formula & space group & case & lab value & method & volume [Å3/atom] \\
\hline
tetragonal WCaO4 & I41/a & uniaxially strained by +1.5% along [001] & unstrained WCaO4 (I41/a): volume 13.03 Å³/atom (diffraction) & SevenNet-l3i5 (machine-learned potential) & 13.7 \\
Sc2InN3 & Pmmm & - & - & GGA-PBEsol & 11.7 \\
rhombohedral WCdCa2O6 & R3 & - & - & CHGNet 0.3.0+D3(BJ) (machine-learned potential) & 13.4 \\
tetragonal Sr5Sb2OTe & P4/mmm & - & - & r2SCAN+rVV10 & 32.2 \\
cubic AlN & F-43m & uniaxially strained by -0.5% along [111] & unstrained AlN (P63mc): volume 10.43 Å³/atom (diffraction) & DFT-LDA & 10.2 \\
rock-salt SrO & Fm-3m & at 16 GPa & SrO (Fm-3m) at ambient pressure: volume 17.19 Å³/atom (298 K, diffraction) & rigid-ion Morse (force field) & 14.7 \\
SrMgTi2O6 & Fm-3m & - & - & r²SCAN & 11.5 \\
hexagonal In3RhIrTi3 & P-6 & - & - & GGA-PBEsol & 17.3 \\
rhombohedral ZrMgP2 & R-3m & - & - & r²SCAN & 19.0 \\
KNa2Au3SbAs & R3m & - & - & LAK & 27.3 \\
tetragonal PdLaAs & I41md & - & - & r²SCAN & 22.8 \\
tetragonal LiBSe2 & I-42d & pressure: 4.5 GPa & - & GGA-PBEsol & 16.3 \\